Calculated properties

| crystal | space group | functional | r2SCAN E$_g$ w/ SOC [eV] | expt. |
|---|---|---|---|---|
| C10H8CdN2O2S2 | P21/c | r2SCAN + spin-orbit coupling | 2.81 | - |
| rubidium thiocyanate (RbSCN) | #62 | r2SCAN + spin-orbit coupling | 4.59 | - |
| Tl$_2$CdInCl$_5$ (thallium cadmium indium chloride) | #71 | r2SCAN + spin-orbit coupling | 3.24 | - |
| Ba$_5$As$_2$OS | #36 | r2SCAN + spin-orbit coupling | 0.81 | - |
| C10H15Br2Cl3O | P21 | r2SCAN + spin-orbit coupling | 4.29 | - |
| Y$_2$MgSe$_4$ (yttrium magnesium selenide) | #122 | r2SCAN + spin-orbit coupling | 2.09 | - |
| SrBeAsF | #129 | r2SCAN + spin-orbit coupling | 1.47 | - |
| CdInAsS | #160 | r2SCAN + spin-orbit coupling | 0.47 | - |
| GaSiSe$_3$ | #162 | r2SCAN + spin-orbit coupling | 1.19 | - |
| antimony(III) oxyfluoride (SbOF) | #11 | r2SCAN + spin-orbit coupling | 3.62 | - |
| cubic perovskite CsCdBr3 | Pm-3m | r2SCAN + spin-orbit coupling | 1.33 | CsCdBr3 (P63/mmc): optical gap 4.1 eV (experimental value quoted from earlier work) |
| AlN | F-43m | r2SCAN + spin-orbit coupling | 3.93 | band gap 5.34 eV (zinc blende, indirect) |